{"compound": "post-perovskite CaSnO3", "system": "(110)-oriented surface, 9.0 Å thick film", "method": "r2SCAN", "ionization potential [eV]": 5.92, "experiment": "CaSnO3 (Pnma): ionisation energy = 8.305 eV (film, 12 nm, in situ UPS)"}
{"compound": "BaTa2O6 (barium tantalum oxide)", "space_group": "#162", "system": "(11-20)-oriented surface, 10.7 Å thick film", "method": "HSE06", "EA [eV]": 2.54}